Calculations on CaGa$_{2}$MgPd$_{2}$ (P-3m1, trigonal) with r2SCAN meta-GGA yield a room-temperature resistivity of 14.4 uOhm cm.
Calculations on AsGaNi$_{5}$ (P4/mmm, tetragonal) with DFT (PBEsol) yield a room-temperature resistivity of 13.0 uOhm cm.
With MACE-MPA-0 (machine-learned potential), we obtain for Ca$_{4}$Cl$_{5}$P (C2/m, monoclinic) (-2% uniaxial strain along [100]) an energy difference ΔE with respect to the unstrained lattice of 2.146 meV/atom and a uniaxial stress (+ tensile, − compressive) of -1.225 GPa.
With DFT (PBEsol), we obtain for Hf2Ti3ZrN6 (P-3m1) a room-temperature resistivity of 18.0 uOhm cm.
Experimentally, GaP (F-43m) has a volume of 20.24 Å³/atom (diffraction). Calculations on hexagonal GaP with DFT (PBEsol) yield an atomic volume of 20.1 Å3/atom.
With PBEsol+SOC, we obtain for CaFeOS (P2$_{1}$, monoclinic) (+2.4% biaxial strain in the (100) plane) a maximum local spin moment of 3.211 μ_B and a largest single-atom μ$_{orb}$ (magnitude) of 0.112 μ_B.
With DFT (PBEsol), we obtain for GeIrZn$_{2}$ (P6$_{3}$/mmc, hexagonal) an atomic volume of 15.2 Å3/atom.
With rVV10, we obtain for Zn6Te5S (Cm) (-1% biaxial strain in the (001) plane) a frequency of the lowest Γ-point optical mode (negative values denote imaginary frequencies) of 26.78 cm^-1.